How well do first-principles methods describe Li2BaSiO4 (P63cm)?

Volume
- calculated, HSE06: 12.56 Å³/atom
- calculated, r²SCAN: 12.53 Å³/atom
- lab: 12.55 Å³/atom (298 K, diffraction)